Simulation summary

Calculations on B4RhRu3Ta2 (P1) with DFT-PBE yield a density of 11.79 g cm⁻³, a formation energy with respect to competing phases of 13 meV per atom, a cohesive energy (E_coh) of 7.25 eV atom⁻¹ and a N(E_F) of 0.82 per eV per atom.
Calculations on BO2Rb (Fd-3m) with DFT-r2SCAN yield an atomic volume of 10.8 Å3/atom. When BO2Rb (R-3c) is measured, the volume is 16.12 Å³/atom (293 K, diffraction).
With r²SCAN, from the optical spectrum, we obtain for CCl2Zr2 (P-3m1) a ħω_p (Drude) of 2.81 eV.
Calculations on As3CdKO6 (R3) with DFT-r2SCAN yield a density of 3.89 g cm⁻³, a formation energy with respect to competing phases of 127 meV per atom and a cohesive energy (E_coh) of 3.82 eV atom⁻¹.
With DFT-HSE06, we obtain for Ag2F6GaLi (Fm-3m) a calculated electronic band gap of 4.19 eV.
With DFT-HSE06, we obtain for NaPZn (Pnma) a calculated electronic band gap of 1.99 eV.
With DFT-r2SCAN, we obtain for F2HfO (P4/mmm) a formation energy per atom of -3.81 eV atom⁻¹.
With DFT-r2SCAN, we obtain for F15PrZr3 (R3m) (remark: 4f levels left out) a calculated smallest direct gap of 6.78 eV.
With r²SCAN+U, we obtain for garnet-type Cr2F12Li3Na3 an atomic volume of 11.5 Å3/atom. Experimentally, it has a volume of 11.71 Å³/atom (diffraction).
With DFT-r2SCAN, we obtain for CuPZn (F-43m) a formation energy per atom of -0.14 eV atom⁻¹.
Calculations on sanmartinite (O4WZn) with the Bethe-Salpeter equation (on r²SCAN's bands) yield a BSE binding energy of the lowest singlet exciton of 0.498 eV, an E(first bright exciton) − E(S_1) of 0.000 meV, a splitting between the lowest singlet and the first non-dark singlet of 0.000 meV, a total oscillator strength of the lowest bright exciton of 0.51 per nm³, an oscillator strength of the first bright exciton along its strongest polarization direction of 1.5 per nm³ and a singlet–triplet energy gap ΔE_ST of 177.9 meV.
With DFT-r2SCAN, we obtain for RhSrTl6 (P4/mmm) a formation energy per atom of -0.09 eV atom⁻¹.
With Boltzmann equation in PET-MAD, on a structure that the potential relaxed and DFT didn't, we obtain for zircon-type O4PY (temperature: 300) a wave-like tunneling fraction of κ_L at 300 K from the Boltzmann transport equation with a machine learning potential of 2 %, a τ_4ph⁻¹/τ_tot⁻¹ for heat-carrying phonons at T = 300 K (machine-learned potential, Boltzmann equation) of 6 % and a Λ at κ_cum/κ_L = 0.5 (MLP-based phonon BTE, 300 K) of 41.7 nm.
With r²SCAN, for the best-conducting or the mean polarisation, we obtain for BaLuP2Pd2 (P63/mmc) (remark: above a zero of ε1 at 1.49 eV that is too damped to count) a lowest plasmon energy (best-conducting or mean polarization) of 12.94 eV.
Calculations on C15 MgZn2 with DFT-r2SCAN yield a 300 K resistivity of 8-nm-wide square nanowires calculated with the r²SCAN functional of 27.3 uOhm cm.
With DFT-r2SCAN, we obtain for Pd3PoSn (P-6m2) a formation energy per atom of -0.32 eV atom⁻¹.
With r²SCAN with independent particles and HSE06's gap, we obtain for delafossite CuAlO2 (R-3m) an IPA optical dielectric constant of 4.59, a V_d of 14.7, a difference in optical absorption threshold between polarizations of 0.06 eV and a linear absorption coefficient at a wavelength of 589 nm of 0.00 per μm. Experiment gives it an electronic permittivity of 3.6 (single crystal, along c, refractive index from interference fringes).
Calculations on BaPPt3 (P4mm) with DFT-r2SCAN yield an atomic volume of 19.5 Å3/atom.
With DFT-HSE06, we obtain for BrClPb (P4/nmm) a calculated electronic band gap of 4.16 eV.
Calculations on IrLi2Zn (F-43m) with DFT (LDA) yield an atomic volume of 12.4 Å3/atom.
Calculations on AlInO4Si (Pnma) with r²SCAN+rVV10 yield a magnetization M of 0.00 Bohr magnetons per atom.
With DFT-r2SCAN, we obtain for Sc5MgCoRu (Cm) a magnetization M of 0.01 Bohr magnetons per atom.
Calculations on Cs3Ga8Sn (I-4m2) with DFT-r2SCAN yield a formation energy per atom of -0.19 eV atom⁻¹.
With DFT-HSE06, we obtain for BrGaTe (Pnnm) a calculated electronic band gap of 2.92 eV.
Calculations on BCaN (I4/mmm) with DFT-r2SCAN yield an atomic volume of 13.9 Å3/atom.
Calculations on Li2O3V (C2/c) with r²SCAN+U (remark: the magnetic order is undecided) yield a magnetization M of 0.17 Bohr magnetons per atom.
Calculations on AlSbSe2Zn2 (P3m1) with r²SCAN+rVV10 yield a Fröhlich polaron mass for electrons of 0.135 m_0, a hole large-polaron effective mass of 0.556 m_0, an electron Fröhlich coupling constant α of 0.28, a large electron polaron binding energy of 8.2 meV, a Fröhlich hole–LO-phonon coupling constant α of 0.55 and a large hole polaron binding energy of 16.4 meV.
Calculations on Rb2Ca2Si3O9 (Pc) with DFT-r2SCAN yield a maximum thickness-extensional electromechanical coupling k_t² of 1.5 %, a highest longitudinal piezoelectric charge constant of 5.0 pC/N, a piezoelectric coefficient e_33 along the direction of its maximum of 0.30 C m⁻², a maximum effective transverse piezoelectric coefficient e31,f of 0.39 C m⁻², a maximum longitudinal piezoelectric voltage coefficient of 81.4 mV m/N and a max. harvester FoM e31,f²/ε of 2.6 GPa.
Calculations on CsLiO4W (I-4) with DFT-r2SCAN yield a magnetization M of 0.00 Bohr magnetons per atom.
With r²SCAN+rVV10, we obtain for ThIrCu (P-6m2) an atomic volume of 20.0 Å3/atom.
Calculations on Al8CuPt3 (P4/mmm) with r²SCAN, from the optical spectrum yield a ħω_p (Drude) of 7.24 eV.
With DFT-r2SCAN, we obtain for B2CLaRh2 (I4/mmm) a 300 K resistivity of 8-nm-wide square nanowires calculated with the r²SCAN functional of 28.0 uOhm cm.